Simulation summary

Compound  Space group  Case  measured  Functional  Remark  Result
L12 TaIr3  Pm-3m, No. 221  pressure: 4 GPa  TaIr3 (Pm-3m) at ambient pressure: volume 14.67 Å³/atom (diffraction)  PET-MAD-S 1.6 (machine-learned potential)  -  volume 14.7 Å³ per atom
Sn3Ge4C  P3m1, No. 156  pressure: 3 GPa  -  GFN1-xTB (tight binding)  without LO-TO splitting  highest zone-center phonon frequency 680 cm⁻¹
SrMg2O3  Immm  -  -  HSE06+BSE  -  refractive index at 589 nm with excitons 1.948
RaMgPH  P3m1, No. 156  biaxially strained by +1% in the (0001) plane  -  PET-MAD-S 1.6+D3(BJ) (machine-learned potential)  without LO-TO splitting  highest zone-center phonon frequency 1026 cm⁻¹
Al5NPAs3  Cm, No. 8  -  -  GFN1-xTB (tight binding)  -  shear modulus (Hill average) 32.61 GPa; Young's modulus (Hill average) 84.64 GPa; highest zone-centre vibration of the computed cell 479.8 cm⁻¹; Poisson's ratio (Hill average) 0.298; Vickers hardness (empirical estimate) 4.924 GPa; longitudinal speed of sound in a polycrystal 5.684 km/s
ordered InAs0.2Sb0.8  I-4m2, No. 119  -  -  DFT-PBEsol  -  shear modulus (Hill average) 21.30 GPa; Young's modulus (Hill average) 55.17 GPa; elastic constant C11 77.48 GPa; elastic constant C12 22.12 GPa; elastic constant C13 35.31 GPa; elastic constant C33 63.20 GPa
RbBaSbCl6  P312  -  -  DFT-r2SCAN  -  calculated band gap 3.87 eV
GaAl5P5As  Cm  at 1 GPa  -  DFT-r2SCAN  -  volume 20.7 Å³ per atom